First-principles data

| Crystal | Symmetry | System | experimental value | Method | Average volume per atom [Å^3/atom] |
|---|---|---|---|---|---|
| KSnP | No. 156 | - | - | PBEsol | 28.9 |
| Sr₄Zn | No. 87 | - | - | HSE06 | 46.0 |
| Hf₂AlN₃ | No. 71 | - | - | HSE06 | 10.6 |
| B₄P₃N | No. 44 | +3% biaxial strain in the (010) plane | - | r2SCAN+rVV10 | 15.6 |
| Rh3P3I5Cl | P31m | - | - | HSE06+D3(BJ) | 23.5 |
| In₂Ga₅As₇ | No. 160 | - | - | HSEsol | 23.8 |
| K₂LaYO₄ | No. 10 | - | - | r2SCAN | 17.3 |
| Pb2HgSnSe4 | P2/m | - | - | HISS | 27.0 |
| AgGa₂S₃I | No. 8 | - | - | HSE06 | 25.1 |
| Ge₄Si₃C | No. 6 | - | - | r2SCAN | 18.7 |
| InGeSb | No. 198 | - | - | PET-OMAD-S (machine-learned potential) | 26.2 |
| GeO2 | Pa-3 | - | GeO2 (P42/mnm): volume 9.20 Å³/atom (diffraction) | MS1 | 8.7 |
| B4 MgS | - | - | MgS (Fm-3m): volume 17.61 Å³/atom (diffraction) | PBEsol | 22.5 |
| Cd₂HgS₃ | No. 36 | - | - | r2SCAN | 25.6 |
| Hg2Be3S4Se | R3m | - | - | r2SCAN+D4 | 18.8 |
| Cs₂K₂ZnP₂ | No. 166 | +0.75% biaxial strain in the (11-20) plane | - | PBEsol | 37.5 |
| ScHfZn₄ | No. 123 | - | - | PET-MAD-S 1.6 (machine-learned potential) | 16.6 |
| SrInP | P3m1 | - | - | PBEsol | 27.6 |
| Ga₅AlSb₆ | No. 156 | - | - | LDA | 28.0 |
| Ag₂ZnSiO₄ | No. 7 | +3% biaxial strain in the (001) plane | unstrained Ag2ZnSiO4 (Pc): volume 12.98 Å³/atom (diffraction) | PET-MAD-S 1.6 (machine-learned potential) | 13.3 |
| Ta2Ru | P-3m1 | - | - | PBEsol | 16.0 |
| VPd₇ | No. 139 | +2% uniaxial strain along [110] | - | PET-OMAD-S (machine-learned potential) | 14.4 |
| Si₂Sb₂TeSe₅ | No. 1 | - | - | r2SCAN+D3(BJ) | 27.4 |
| Pb₃Mg₂S₃Se₂ | No. 160 | - | - | HSE06 | 24.0 |
| Ca2ThS4 | Cmmm | - | - | r2SCAN | 27.5 |
| BaAgAuF₆ | No. 5 | - | - | r2SCAN | 17.3 |
| Ni2CuAl3 | Cmmm | at 20 GPa | - | PET-OMat-S (machine-learned potential) | 11.1 |
| V₂GeSn | No. 25 | - | - | r2SCAN | 19.3 |
| BaZnIn₃ | No. 119 | - | - | optB86b-vdW | 27.8 |
| Cu₇Ag | No. 225 | - | - | HSE06 | 12.8 |
| Rb₂NaRhI₄Br₂ | No. 12 | at 2 GPa | - | PET-OMat-S (machine-learned potential) | 33.9 |
| Pb4GeTe5 | Immm | - | - | PBEsol | 31.9 |